First-principles data

## CuKMgSe2 (P2/c), at 4 GPa
r2SCAN+SOC results
V/N: 23 Å³/atom

## InP (I4/m), at 2 GPa
SOGGA results
V/N: 20 Å³/atom
experiment: InP (F-43m) at ambient pressure: volume = 25.27 Å³/atom (diffraction)

## rock-salt SrO (Fm-3m), +1.2% biaxial strain in the (110) plane
PBEsol+D3 results
V/N: 17 Å³/atom
experiment: unstrained SrO (Fm-3m): volume = 17.18 Å³/atom (diffraction)

## AgCu4In (Cmmm)
DFT-PBEsol results
V/N: 14 Å³/atom

## CSi (P4_2/mnm)
non-SCC DFTB (tight binding) results
V/N: 11 Å³/atom
experiment: CSi (R3m): volume = 10.36 Å³/atom (diffraction)

## ZrPt2Se5Te (Cm)
rVV10 results
V/N: 25 Å³/atom

## GaGePt4 (P4/mmm)
HSE12s+SOC results
V/N: 16 Å³/atom

## TaNb3 (P4/nmm)
optB86b-vdW results
V/N: 18 Å³/atom

## FeV5 (Cmmm)
HSE03+SOC results
V/N: 12 Å³/atom

## K3SSc3Se2Te3 (Cm), -0.8% uniaxial strain along [100]
r2SCAN+SOC results
V/N: 29 Å³/atom

## AlCuInLiTe4 (I-4)
optB88-vdW results
V/N: 31 Å³/atom

## BrCl3Cs2I2Sn (Fmm2)
r2SCAN+D3(BJ)-ATM+SOC results
V/N: 37 Å³/atom

## CdGa2Zr (P4/mmm)
PET-OMat-S (machine-learned potential) results
V/N: 19 Å³/atom

## Al5Si (P-62m)
DFT-r2SCAN results
V/N: 16 Å³/atom

## TaW3 (Pm-3n)
DFT (LDA) results
V/N: 16 Å³/atom

## Si3Sn (P-6m2)
GFN1-xTB (tight binding) results
V/N: 24 Å³/atom